DFT results

SrCu5 (F-43m) by r²SCAN -> V/N 15.3 A^3/atom [lab value: SrCu5 (P6/mmm): volume 16.21 Å³/atom (diffraction)]